Computed values

1. CsGaP (Immm): HSE06 theoretical smallest direct band-gap energy E$_{g}$,dir 1.17 eV
2. Ti$_{2}$ZnN (#194): r²SCAN average surface energy γ$_{avg}$ of the Wulff particle 1.94 J/m2, Wulff area fraction of the main facet family 46.1 %, particle flatness (Wulff model) 1, crystal elongation from the Wulff construction 1.15, particle sphericity from the Wulff construction 0.94, formation energy at a particle size of 5 nm -0.937 eV/atom
3. NdSBr (P21/c): G0W0 from r2SCAN, before the exciton (remark: 4f levels left out) theoretical G₀W₀ quasiparticle gap (excitonic effects neglected) 4.24 eV
4. Tm$_{2}$CuGe$_{2}$O$_{8}$ (#8): HSE06 (remark: 4f levels left out) theoretical E$_{g}$ 4.17 eV
5. NaSrSnNbO$_{6}$(001) slab (#4): band alignment in G0W0 (on r2SCAN's bands) G0W0 ionization potential 7.11 eV, electron affinity χ of the lowest-energy surface from G_0W_0 1.58 eV
6. half-Heusler PrNiBi: HSE06 (remark: 4f levels left out) theoretical smallest direct band-gap energy E$_{g}$,dir 1.38 eV
7. FeAl (P4/mmm), double counting: fixed, kelvin: 600: r2SCAN+DMFT at 600 K with a fixed double counting magnetic-ion PDOS normalized to the total DOS at the poorer DMFT gap edge (0 when the gap is absent or determined by a wide band) 0.00 %
8. O3-type potassium chromite: r2SCAN+U mass per unit volume 4.25 g/cm³
9. CuAlGeS4 (I-4): r2SCAN+rVV10 magnetic moment per atom 0.00 μB per atom
10. Hf$_{3}$Si$_{2}$(201) slab (#127): PBEsol work function Φ 4.26 eV
11. Ta$_{2}$AuAl$_{3}$(11-22) slab (#194): r²SCAN surface energy γ 2.16 J/m2
12. ScZrN$_{2}$ (#194): r²SCAN shear elastic modulus 158 GPa, modulus of elasticity 387 GPa
13. chalcopyrite BeSiAs$_{2}$ (#122): r2SCAN+rVV10 formation energy per atom -0.30 eV/atom
14. YCo$_{3}$Ni$_{2}$(10-10) slab (#191): RPBE DFT (RPBE) adsorption energy for O* -1.96 eV
15. CuNi$_{9}$O$_{10}$(120) slab (#2): r²SCAN r²SCAN adsorption energy E$_{ads}$ of molecularly adsorbed H$_{2}$ -0.16 eV
16. YPdCu (Pmma), (012) surface: r²SCAN surface energy γ 1.17 J/m2
17. Li$_{3}$CaMnN$_{3}$ (#148): HSE06 theoretical E$_{g}$ 2.75 eV; vs experiment: band gap = 1.19 eV (powder, diffuse reflectance)
18. Cs4K2CuSi2O8 (P42/mnm): r²SCAN K$_{0}$ 41 GPa
19. MnTi7F24 (P-1): r2SCAN+U formation energy per atom -3.61 eV/atom
20. sodium hexachlorohafnate (#148): r2SCAN+rVV10 magnetic moment per atom 0.00 μB per atom
21. AgCuAl$_{2}$Te$_{4}$ (#82): r²SCAN formation energy per atom -0.42 eV/atom
22. Sc$_{5}$SeS$_{5}$ (#12): r²SCAN shear elastic modulus 56 GPa, modulus of elasticity 139 GPa
23. Zn16Si16CSb31 (C2): HSEsol formation energy per atom 0.01 eV/atom
24. manganese distannide(211) slab (#140): r²SCAN surface energy γ 0.75 J/m2
25. Al$_{2}$TeSe$_{2}$ (#109): DD-RSH-CAM theoretical fundamental gap at the DD-RSH-CAM level 3.78 eV
26. InAlO3 (P63/mmc): HSE06 formation energy per atom -2.36 eV/atom
27. Ba$_{3}$AlAs$_{3}$ (#64), V$_\text{Al}$ (q = 0), Al-rich: r²SCAN formation energy E$_{f}$ 3.19 eV
28. CoZr$_{15}$O$_{32}$ (#1): HSE06 theoretical E$_{g}$ 1.39 eV
29. Zr$_{3}$SiO(130) slab (#63): PBEsol surface energy γ 1.64 J/m2
30. PrFe$_{2}$GeC (#63): r²SCAN (remark: 4f levels left out) theoretical E$_{g}$ 0.00 eV
31. RbFeBP2O8(OH) (P21/c): r2SCAN+U K$_{0}$ 42 GPa
32. BiTiNbO6 (Pna21): HSE06 theoretical E$_{g}$ 3.74 eV